Computed values

Li3As (Fm-3m) by PET-MAD-S 1.6+D3(BJ) (machine-learned potential) -> volume 13.7 Å³ per atom [experiment: Li3As (P63/mmc): volume 16.27 Å³/atom (diffraction)]
Ba5SSe4 (Immm), +2.4% uniaxial strain along [010], other dimensions held by r²SCAN -> lowest optical phonon at the zone centre (negative if imaginary) 49.28 cm⁻¹, mean electronic relative permittivity 4.629, long-wavelength refractive index (mean over directions) 2.152
tetragonal NaMgTlF4 (#107) by GGA-PBEsol -> hole mass (harmonic mean over directions) 0.979 m_e
rhombohedral CdSnAsSb (#160), +4.5% uniaxial deformation along [0001] by GGA-PBEsol -> volume 31.8 Å³ per atom
monoclinic Ba5S4Se (#12) by GGA-PBEsol -> lowest optical phonon at the zone centre (negative if imaginary) 59.54 cm⁻¹, mean electronic relative permittivity 5.099, long-wavelength refractive index (mean over directions) 2.258
triclinic AlInGa2S4Se2 (#1) by SevenNet-0+D3(BJ) (machine-learned potential) -> transverse speed of sound in a polycrystal 2.029 km/s, elastic Debye temperature 237.0 K
GeSi5 (Imm2), -2.25% uniaxial strain along [010] by SOGGA11-X -> calculated band gap 2.47 eV
triclinic Ge4RuP4 (#1), +3% isotropic strain within the (001) plane by r²SCAN -> volume 18.9 Å³ per atom
orthorhombic Li2GeSe2Te (#44) by PET-OMAD-S (machine-learned potential) (remark: without LO-TO splitting) -> highest zone-center phonon frequency 376 cm⁻¹
rhombohedral CaAl2B2O7 (#155), under an applied pressure of 8 GPa by HSE -> calculated smallest direct gap 6.754 eV
L10 AgPd (#123), superlattice period 1 + 1 by HSE12s -> calculated band gap 0.00 eV
MgRuAgSi (F-43m) by PBEsol+DMFT -> largest lasting moment of a d shell in the paramagnet 0.127 μB, largest instantaneous moment of a d shell 1.377 μB, mass enhancement of the quasiparticles 1.142
two-layer pseudowollastonite (CaSiO3) (C2/c), +1% biaxial strain in the (001) plane by GGA-PBEsol -> energy relative to the unstrained cell 0.891 meV/atom, mean in-plane stress, positive in tension 1.076 GPa
monoclinic Rb2H2Te (#15) by HSE -> calculated band gap 3.88 eV
monoclinic Cd2PbHgSTe3 (#6) by GGA-PBEsol -> volume 34.4 Å³ per atom
orthorhombic Rh4AgLi (#47) by HISS+SOC -> calculated band gap 0.00 eV
Lu2AsO2 (I4/mmm) by PBEsol+SOC -> density of states within about 0.2 eV of the Fermi level 0.146 states/eV per atom
tetragonal Li5PSe (#123) by GGA-PBEsol -> volume 14.9 Å³ per atom
MnNi2SnN (P4/mmm) by MS0 (remark: doubtful: it includes the strain energy of another functional's geometry) -> energy of mixing from Mn3SnN and Ni3SnN in the Pm-3m structure -80.12 meV/atom
orthorhombic MgPbTi2O6 (#25) by HSE -> calculated band gap 4.16 eV
tetragonal MgAs2 (#98) by r²SCAN -> lattice constant a 7.937 Å, lattice constant c 4.597 Å, density 3.994 g/cm³, mean distance to the nearest neighbour 2.529 Å, shortest distance from Mg to its first shell of neighbours 2.666 Å, longest distance from Mg to its first shell of neighbours 2.666 Å
orthorhombic TaB2 (#59) by GGA-PBEsol (remark: without LO-TO splitting) -> highest zone-center phonon frequency 722 cm⁻¹
SnGe3Se2Te2 (Cm) by HISS (remark: doubtful: it relaxed to a cell whose proportions differ from the given one's by over 8%) -> calculated band gap 0.75 eV
tetragonal Sr4Se3Te (#139) by GLLB-SC (remark: doubtful) -> mean electron effective mass 0.41 electron masses
monoclinic WVSiGe3 (#8) by PET-OMAD-S (machine-learned potential) -> bulk modulus 170 GPa
BaCaNb2B8 (Immm) by PET-OMat-S (machine-learned potential) -> lowest optical phonon at the zone centre (negative if imaginary) 92.23 cm⁻¹
gamma-TiAl, under uniaxial strain of -3% in the [001] direction, other dimensions fixed by HSE -> lowest optical phonon at the zone centre (negative if imaginary) 296.3 cm⁻¹
tetragonal WPtAu (#107) by HSEsol -> density of states within about 0.2 eV of the Fermi level 0.400 states/eV per atom, mean Fermi velocity 6.871 10⁵ m/s
tetragonal ZrAsP (#129) by GGA-PBEsol -> lowest optical phonon at the zone centre (negative if imaginary) 62.94 cm⁻¹, resistivity from phonons at 300 K (in the basal plane) 31.25 μΩ cm, resistivity from phonons at 300 K (along c) 148.3 μΩ cm, electron-phonon coupling constant λ 0.765, electrons' mean free path at 300 K 3.678 nm
TeCl3 (Cm), at 4 GPa by r²SCAN+rVV10 -> volume 24.6 Å³ per atom
GeSi7C2 (R3m), at 2 GPa by r²SCAN+SOC -> volume 16.1 Å³ per atom
Ca4TeSeF4 (Cmmm), +1% biaxial strain in the (001) plane by HSE (remark: without LO-TO splitting) -> highest zone-center phonon frequency 370 cm⁻¹